Simulation summary

Formula, Symmetry, Case, Theory, Remark, Result, experimental value
Bi2OS2, P4/nmm, -, HSE06+D3(BJ), -, calculated largest eigenvalue gap in the neighborhood of the Fermi level 1.248 eV; calculated energy of the lowest unoccupied state relative to the highest occupied state 1.248 eV, "band gap = 0.99 eV (tetragonal layered, CeOBiS2 type, powder, diffuse reflectance)"
Br5ClPdTl2, I4mm, -, r²SCAN, doubtful: the cell and its end members may not have kept one structure, ΔH_mix relative to PdTl2Cl6 (Fm-3m) and PdTl2Br6 (Fm-3m) 1.642 meV/atom, -
CuNiPtTa(100), I-4m2, 5.7 Å thin film, r²SCAN, -, density of states within about 0.2 eV of the Fermi energy 0.901 states/eV per atom, -
ordered Cd0.6Zn0.4S0.6Te0.4, Cm, -, r²SCAN, -, formation energy per atom -0.7 eV per atom, -
YSc2N3, P4/nmm, "(100) surface, 9.8 Å film", PBEsol, -, γ_surf 2.4 J m⁻², -
CoRuY2, Fm-3m, -, SevenNet-l3i5 (machine-learned potential), -, frequency of the lowest Γ-point optical mode (negative values denote imaginary frequencies) 124.1 cm^-1, -
Ni2Sn2Zn3, P63/mmc, "neutral V_Zn center (9-fold site), 42-atom supercell, referenced to the pure elements", LDA, doubtful: it includes the strain energy of another functional's geometry, energy of formation 1.4 eV, -
AlMoV6, Pm-3, -, PBEsol, -, density of states within about 0.4 eV of the Fermi energy 1.047 states/eV per atom, -
Ge3Mn2PdSc3(010), Amm2, 22.5 Å thin film, r²SCAN, not the ground state; doubtful, γ_surf 1.7 J m⁻², -
AsAuSr, P63/mmc, "neutral V_As center, simulation box of 24 atoms", r²SCAN, -, average nearest-neighbor outward relaxation at the defect site 0.006 Å; maximum host-atom displacement Δr_max 0.027 Å, -
CoMo2NiSi2(11-20), R3m, 5.8 Å thin film, HSE12s, -, calculated energy band gap 0.0 eV, -
MoPt4, I4/m, -, r²SCAN, -, density of states within about 0.4 eV of the Fermi energy 0.859 states/eV per atom, -
Cu2ZnSiSe4, Pmn21, "Mn substituting for Si, 1 in 4", HSE06, -, calculated largest eigenvalue gap in the neighborhood of the Fermi level 1.238 eV; calculated energy of the lowest unoccupied state relative to the highest occupied state 0.000 eV; net spin magnetisation per cell 3 Bohr magnetons; highest spin moment of any atom 4.313 Bohr magnetons, "undoped Cu2ZnSiSe4 (orthorhombic, wurtzite-derived, Pmn21): band gap = 2.2 eV"
AsSn3Te2(001), C2/m, 6.6 Å thin film, LDA, -, density of states within about 0.2 eV of the Fermi energy 0.426 states/eV per atom, -
CoNdSb2, P4/nmm, -, PBEsol+U, -, average volume per atom 22 Å^3/atom, -
Bi2O2Se, I4/mmm, -, HSE06, -, calculated largest eigenvalue gap in the neighborhood of the Fermi level 1.133 eV; calculated energy of the lowest unoccupied state relative to the highest occupied state 1.133 eV, -